Computed values

compound  symmetry  case  functional  remark  ω_max(Γ) [cm-1]  experiment
Sr3SiSe  No. 156  at 2 gigapascals  DFT (PBE)  without LO-TO splitting  280  -
Ti3GeS4O  No. 187  -  CHGNet 0.3.0 (machine-learned potential)  without LO-TO splitting  915  -
hexagonal molybdenum monophosphide  -  -  DFT (PBE)  without LO-TO splitting  399  highest zone-centre phonon 409 cm⁻¹ (single crystal, Raman at room temperature)
ordered Cd0.5Zn0.5Te  No. 156  -  DFT (PBE)  without LO-TO splitting  163  -
rock salt vanadium(IV) carbide  No. 225  -  optB88-vdW  without LO-TO splitting  531  -
antiperovskite InSc3N  No. 221  -  DFT (PBEsol)  without LO-TO splitting  488  -
PtMo  No. 123  -  r2SCAN meta-GGA  without LO-TO splitting  188  -
FeRuBi2O6  No. 25  -  PET-OMat-S (machine-learned potential)  doubtful: it relaxed to a cell whose proportions differ from the given one's by over 8%; without LO-TO splitting  685  -
B1 zirconium(III) nitride  -  -  DFT (PBE)  without LO-TO splitting  478  -
Tl3AsSe2S  No. 8  [001] axis strained uniaxially by +1.6%  DFT (PBE)  without LO-TO splitting  324  -
δ-tantalum(III) nitride  No. 225  -  DFT (PBEsol)  without LO-TO splitting  410  -
half-Heusler PtHfGe  -  -  DFT-LDA  without LO-TO splitting  196  -
V3NbO8  No. 65  -  PET-OMat-S (machine-learned potential)  without LO-TO splitting  803  -
Gd2O3  P-4m2  -  rigid-ion Morse (force field)  without LO-TO splitting  600  Gd2O3 (Ia-3): highest zone-centre phonon 569 cm⁻¹ (powder, Raman)
Zn3ScB  No. 221  -  DFT (PBEsol)  without LO-TO splitting  577  -
wurtzite indium monoarsenide  -  -  GFN1-xTB (tight binding)  without LO-TO splitting  232  InAs (P63mc): highest zone-centre phonon 217.2 cm⁻¹ (nanostructure, 78 K, Raman scattering)